Calculations on SrTiSb [I4/mmm] (+1% biaxial strain in the (110) plane) with r2SCAN+SOC yield a volume of 28 A^3/atom. With HSE06, we obtain for RhIrBaB$_{2}$ [I$\bar{4}$m2] a volume of 18 A^3/atom. With PET-OMAD-S (machine-learned potential), we obtain for Ge$_{3}$SeTe$_{2}$ [Immm] a bulk modulus B of 57 GPa. Calculations on Ag2Ga2SeSTe2 [C2] with HSE06 yield a heat of formation of -0.5 eV/atom. With HSE06, we obtain for BaSr2ZrAl2O9 [P-3m1] (-1% biaxial strain in the (0001) plane) an average DOS within approximately ±0.4 eV of the Fermi level of 0.457 states/eV per atom, a strain-induced change in total energy of 2.376 meV/atom and a mean biaxial stress (tension positive) of -3.227 GPa. Calculations on CuMoTi$_{2}$ [Fm$\bar{3}$m] with r2SCAN yield an average DOS within approximately ±0.2 eV of the Fermi level of 0.764 states/eV per atom, an average v$_{F}$ of 3.743 10⁵ m/s, a Drude plasma energy ħω_p averaged over directions of 4.611 eV and a product of resistivity and electron mean free path, averaged over directions of 9.310 10⁻¹⁶ Ω m². Calculations on Ni$_{2}$Y$_{2}$Te [P$\bar{6}$m2] with optPBE-vdW yield a volume of 23 A^3/atom. With DD-RSH-CAM, we obtain for Zn$_{2}$AsN$_{3}$ [Cmc2$_{1}$] a theoretical electronic band gap of 3.6 eV. With PBEsol, we obtain for ZnCdMgTeSe$_{2}$ [C2] a theoretical electronic band gap of 1.1 eV. With r2SCAN, we obtain for ordered MgSe$_{0.75}$Te$_{0.25}$ [Cm] (uniaxial strain ε = -0.5% along [010]) a lowest zone-center optical phonon frequency (negative if imaginary) of 50.24 1/cm, an average high-frequency dielectric constant of 4.460 and a static refractive index n(0) averaged over directions of 2.112. Calculations on ordered Sr$_{0.75}$Ca$_{0.25}$Br$_{2}$ [I4/mmm] (uniaxial strain ε = +1.5% along [001]) with B1WC yield a theoretical minimum direct band gap of 5.143 eV. With Hartree-Fock, we obtain for SnMg$_{3}$K$_{2}$P$_{4}$ [C222] a theoretical minimum direct band gap of 7.531 eV. With PBEsol, we obtain for MgTe [P42/mnm] (at 4 GPa) a volume of 24 A^3/atom. As measured, MgTe (P63mc) at ambient pressure has a volume of 33.00 Å³/atom (diffraction). With SevenNet-0 (machine-learned potential), we obtain for Ca$_{3}$PF$_{3}$ [P2$_{1}$/m] (remark: without LO-TO splitting) a highest-frequency Γ mode without LO–TO splitting of 443 1/cm. Calculations on Ga$_{2}$InBP$_{4}$ [R3m] with HSE06 yield a theoretical minimum direct band gap of 0.904 eV. With HSE06, we obtain for ordered Mg$_{0.25}$Zn$_{0.75}$S$_{0.75}$Se$_{0.25}$ [Amm2] a theoretical electronic band gap of 3.1 eV. With r2SCAN, we obtain for Ti$_{2}$ZrO [Cmmm] a crystal density of 5.692 g/cc, a mean nearest-neighbor separation of 2.145 Å, a cell parameter a of 4.665 Å, a unit-cell edge length b of 8.399 Å, a cell length c of 3.023 Å and an average distance from the Zr site to its 2 nearest neighbors of 2.332 Å. Calculations on VLiI$_{3}$ [P6$_{3}$/mmc] with B3LYP (remark: not the ground state) yield a net magnetic moment μ of 0.6 μ_B/atom. With PBEsol, we obtain for Sr3Ca3CoCu2Al3 [Cm] (at 1 GPa) (remark: without LO-TO splitting) a highest-frequency Γ mode without LO–TO splitting of 313 1/cm. With MS2, we obtain for CdSr$_{2}$Si [Amm2] a volume of 32 A^3/atom. With LDA+U, we obtain for ordered Ni$_{2}$Sn$_{0.5}$Si$_{0.5}$O$_{4}$ [F$\bar{4}$3m] (pressure: 4 GPa) a maximum spin magnetic moment on a single atom of 1.737 μB. Calculations on zinc-blende SiGe [F-43m] (+1.5% biaxial strain in the (111) plane) with SevenNet-l3i5 (machine-learned potential) yield a strain-induced change in total energy of 4.596 meV/atom and a mean biaxial stress (tension positive) of 2.196 GPa. With PBEsol, we obtain for PtCaBaO$_{3}$ [C2/m] (remark: doubtful) a static ε$_{r}$ of 19. Calculations on Al$_{3}$Ir$_{3}$Zr$_{2}$HfMg$_{3}$ [Imm2] with vdW-DF3-opt1 yield a heat of formation of -0.6 eV/atom.